{"formula": "hexagonal CoTe (cobalt monotelluride)", "sg": "P63/mmc", "xc": "DFT (PBEsol)", "density [g/cm³]": 9.268, "mean distance to the nearest neighbour [Å]": 2.576, "lattice constant a [Å]": 3.852, "lattice constant c [Å]": 5.201, "mean distance from the Co site to its 8 nearest neighbours [Å]": 2.582, "expt.": "density = 8.77 g/cm³ (B8), a = 3.886, c = 5.36 Å (NiAs type)"}
{"formula": "monoclinic Au7In3", "sg": "C2", "xc": "PET-OMat-S (machine-learned potential)", "bulk modulus [GPa]": 85}
{"formula": "SrH2", "sg": "Pnma", "case": "on the lattice of BaH2", "xc": "vdW-DF-C09", "calculated smallest direct gap [eV]": 3.770}
{"formula": "orthorhombic Er3Co2Si2", "sg": "Pbcm", "xc": "DFT (PBE)", "lattice constant a [Å]": 5.485, "lattice constant b [Å]": 7.544, "lattice constant c [Å]": 12.47}
{"formula": "Ti", "sg": "P6/mmm", "xc": "EAM (force field)", "volume [Å³ per atom]": 18.1, "expt.": "Ti (P63/mmc): volume = 17.66 Å³/atom (diffraction)"}
{"formula": "trigonal HfTiSn2O8", "sg": "P3m1", "xc": "DFT (PBEsol)", "volume [Å³ per atom]": 28.3}
{"formula": "MgZnTe2", "sg": "Pmn21", "xc": "SevenNet-0+D3(BJ) (machine-learned potential)", "volume [Å³ per atom]": 30.5}
{"formula": "filled skutterudite NaFe4Sb12", "case": "+1.5% biaxial strain in the (001) plane", "xc": "DFT (PBE)", "volume [Å³ per atom]": 23.5}
{"formula": "tetragonal MnCoNi6", "sg": "P4/mmm", "case": "+2% uniaxial strain along [001]", "xc": "DFT (PBE)", "magnetic moment [μB per atom]": 1.12}
{"formula": "ReO3-type aluminium trifluoride", "xc": "DFT-LDA", "formation energy [eV per atom]": -3.77, "expt.": "AlF3 (R-3c): formation enthalpy = -360.8 kcal/mol (298 K)"}
{"formula": "cubic FePd (iron palladium)", "sg": "Pm-3m", "xc": "revTPSS", "remark": "not the ground state", "density of states within about 0.2 eV of the Fermi level [states/eV per atom]": 1.226, "spin polarisation near the Fermi level [%]": -82.32, "largest spin moment on one atom [μB]": 3.078, "expt.": "FePd (P4/mmm): ordered moment = 2.9 μB (for Fe, neutron diffraction)"}
{"formula": "monoclinic ZrTi6PtSi8", "sg": "Pm", "xc": "DFT (PBEsol)", "volume [Å³ per atom]": 14.9}